When BaMnCrF<sub>7</sub> (space group Imma) is calculated with GGA-PBE, the magnetization M is 0.00 Bohr magnetons per atom.
We ran GGA-PBE on Cs<sub>4</sub>EuSi<sub>2</sub>Te<sub>6</sub> (space group P-31m) and found that its ΔE<sub>f</sub> is -0.87 eV per atom.
When Nb6AuCd (space group R-3m) (no spin) is calculated with r²SCAN, the shear modulus of elasticity is 60 GPa and the elastic modulus is 162 GPa.
When Cs3MnBr5 (space group Cmcm) is calculated with r2SCAN+rVV10, the max. atomic moment is 4.39 Bohr magnetons, the volume magnetization μ<sub>0M</sub> is 0.00 T and the energetic preference for ferromagnetism over the lowest-lying alternative ordering is -47 meV per magnetic atom.
We ran r2SCAN+rVV10 on elpasolite Cs<sub>2</sub>NaYBr<sub>6</sub> (space group Fm-3m) and found that its mass per unit volume is 4.04 g/cm³, its ΔE vs. competing phases is -15 meV atom⁻¹ and its cohesion energy is 3.69 eV per atom. As measured, Cs2NaYBr6 (Fm-3m) has a density of 3.9 g/cm³ (Ce-doped).
We ran r²SCAN on KCrF<sub>6</sub> (space group R-3) and found that its average volume per atom is 13.7 A^3/atom.
We ran GGA-PBE on Sm<sub>2</sub>Ni<sub>3</sub>Ge (space group R-3m) and found that its mass per unit volume is 9.02 g/cm³, its ΔE vs. competing phases is 94 meV atom⁻¹ and its DOS(E<sub>F</sub>) is 0.68 per eV per atom.
We ran vdW-DF-cx on Pb<sub>2</sub>ZnTiO<sub>5</sub> (space group P4mm) and found that its magnetization M is 0.00 Bohr magnetons per atom.
We ran r2SCAN+rVV10 on NaInS<sub>2</sub> (space group P2/m) (remark: the crystal is unstable) and found that its ΔE<sub>rxn</sub> for S(s) loss is 1.56 eV per S atom.
When h-YFO (space group P6<sub>3</sub>/mmc) is calculated with GGA-PBE, the magnetization M is 0.00 Bohr magnetons per atom.
When cesium octafluororhenate(VII) (space group P422) is calculated with GGA-PBE, the theoretical bandgap is 1.75 eV.
We ran r²SCAN on Rb<sub>2</sub>Au<sub>2</sub>Sb (space group P-3m1) and found that its ΔE<sub>f</sub> is -0.48 eV per atom.
We ran r2SCAN+rVV10 on RbTlGeTe4 (space group I-4) and found that its theoretical bandgap is 0.91 eV.
We ran HSE on Sr3Mn2Sb2Te2 (space group R3m) and found that its theoretical direct band gap is 1.99 eV.
We ran r²SCAN on LaCo2Se2 (space group I4/mmm) and found that its average volume per atom is 17.9 A^3/atom.
We ran r²SCAN on LiYMgPt (space group F-43m) and found that its magnetization M is 0.00 Bohr magnetons per atom.
We ran GGA-PBE on La<sub>3</sub>Mg<sub>4</sub>Ag<sub>2</sub> (space group P-62m) and found that its average volume per atom is 27.4 A^3/atom.
We ran r2SCAN+rVV10 on Na<sub>4</sub>AgBr<sub>5</sub> (space group I4/mmm) and found that its ΔE<sub>f</sub> is -1.53 eV per atom.
When AlHfTaO<sub>6</sub> (space group P4<sub>2</sub>nm) is calculated with GGA-PBE, the average volume per atom is 11.3 A^3/atom.
We ran r2SCAN+U on manganomanganic oxide (space group Cmmm) and found that its max. atomic moment is 4.22 Bohr magnetons, its volume magnetization μ<sub>0M</sub> is 0.00 T and its energetic preference for ferromagnetism over the lowest-lying alternative ordering is -36 meV per magnetic atom. Experimentally, Mn3O4 (I41/amd) has an ordered moment of 4.65 μB (for Mn, the largest, on the Mn²⁺ site, at 4.2 K, by neutron diffraction). Experimentally, Mn3O4 (body-centred tetragonal, I41/amd) has a saturation magnetisation of 0.274 T (0 K).
When Eu<sub>2</sub>ON (space group P4/mmm) is calculated with HSE, the magnetization M is 3.25 Bohr magnetons per atom.
We ran r²SCAN on Rb<sub>2</sub>Te<sub>3</sub> (space group Immm) and found that its magnetization M is 0.00 Bohr magnetons per atom.
When TlCu<sub>2</sub>O<sub>4</sub> (space group C2/c) is calculated with r²SCAN, the magnetization M is 0.00 Bohr magnetons per atom.
When CaCo<sub>3</sub>O<sub>5</sub> (space group Cmcm) is calculated with r²SCAN, the mass per unit volume is 5.71 g/cm³, the ΔE vs. competing phases is 108 meV atom⁻¹ and the cohesion energy is 5.05 eV per atom.
When Li<sub>10</sub>Cu<sub>2</sub>BN<sub>5</sub> (space group R-3m) is calculated with derived from the RPA on formation and cohesion (on PBEsol's orbitals), the formation energy per nitrogen atom in the random phase approximation is -1.80 eV.
We ran GGA-PBE on YCu<sub>3</sub>O<sub>4</sub> (space group Pm-3n) and found that its magnetization M is 0.00 Bohr magnetons per atom.
We ran r2SCAN+rVV10 on KMnIn<sub>2</sub>Cl<sub>5</sub> (space group P4/mmm) and found that its magnetization M is 0.00 Bohr magnetons per atom.
When KNa<sub>2</sub>Bi (space group Fm-3m) is calculated with GGA-PBE, the mass per unit volume is 3.86 g/cm³, the ΔE vs. competing phases is 0 meV atom⁻¹, the cohesion energy is 1.79 eV per atom and the DOS(E<sub>F</sub>) is 0.00 per eV per atom.
We ran r2SCAN+rVV10 on Mn3CrO8 (space group P-3m1) and found that its average volume per atom is 9.2 A^3/atom.
We ran GGA-PBE on Ba2CuTaO6 (space group Fm-3m) and found that its theoretical direct band gap is 0.53 eV.
When barium zirconium borate (space group R-3m) is calculated with HSE, the theoretical direct band gap is 5.76 eV, the mass per unit volume is 4.36 g/cm³ and the ΔE vs. competing phases is 12 meV atom⁻¹.
When elpasolite Cs<sub>2</sub>NaLuCl<sub>6</sub> is calculated with GGA-PBE, the theoretical bandgap is 5.33 eV.